First-principles data

| Crystal | Symmetry | System | Theory | Remark | Calculated band gap [eV] | measured |
|---|---|---|---|---|---|---|
| W2MoO9 | Cmmm | under uniaxial strain of +3% in the [001] direction, other dimensions fixed | revPBE | doubtful: the gap is so narrow that the bands may be crossed or inverted | 0.14 | - |
| ordered Ga0.5Al0.5N | P3m1 | - | PBE0@PBE | - | 4.88 | - |
| TiSi3O8 | C2/m | +2.25% biaxial strain in the (010) plane | hybrid DFT (HSE06) | - | 3.65 | - |
| Cu6CSe | P-6m2 | - | DFT (LDA) | - | 0.00 | - |
| barium titanate (BaTiO3) | C2221 | - | PBEsol0 | - | 4.34 | BaTiO3 (phase not stated): band gap = 3.41 eV (polycrystal, thermal gap extrapolated to 0 K from high-temperature redox enthalpies, high-temperature equilibrium conductivity) |
| rock-salt RbF | Fm-3m | - | AM05 | - | 5.60 | band gap = 10.3 eV |
| Ga2Ag2SeTe3 | Pmm2 | 4.5 GPa | PBE+D3(BJ) | - | 0.00 | - |
| C5Si | P3m1 | - | GW (G₀W₀@PBE) | - | 2.10 | - |
| anatase titanium dioxide | I41/amd | under uniaxial strain of -1.2% in the [001] direction | DFT (LDA) | - | 1.99 | unstrained TiO2 (anatase, I41/amd): band gap = 3.2 eV (bulk) |
| γ-silicon nitride | Fd-3m | (001) in-plane biaxial strain of -1.2% | HSE06@PBE | - | 4.69 | unstrained Si3N4 (γ, spinel, Fd-3m): band gap = 5.05 eV (direct) |
| Au3RbS2 | C2/m | under uniaxial strain of -2.25% in the [010] direction, other dimensions fixed | DFT-PBE | - | 1.39 | - |
| ZrMn2 | Fd-3m | on the lattice of ZrZn2 | DFT-PBE | - | 0.00 | - |